Computed values

rhombohedral germanium telluride; rev-vdW-DF2; volume per atom 27.6 A^3/atom [expt.: GeTe (Fm-3m): volume = 27.27 Å³/atom (diffraction)]
hexagonal AuSiSr (#194); DFT-r2SCAN; volume per atom 24.5 A^3/atom
cubic protactinium monoxide (#225); DFT-r2SCAN; volume per atom 14.9 A^3/atom [expt.: volume = 15.26 Å³/atom (diffraction)]
tetragonal BePtSe2 (#131); DFT-r2SCAN; volume per atom 19.4 A^3/atom
orthorhombic Al3O6Sc (#21); DFT-r2SCAN; volume per atom 13.8 A^3/atom
monoclinic CuTe6Th2 (#11); r2SCAN+rVV10; volume per atom 31.2 A^3/atom
Nowotny–Juza lithium zinc phosphide; vdW-DF3-opt2; volume per atom 15.5 A^3/atom [expt.: volume = 16.08 Å³/atom (diffraction)]
tetragonal AgCsO (#139); r2SCAN+rVV10; volume per atom 26.2 A^3/atom [expt.: volume = 26.96 Å³/atom (diffraction)]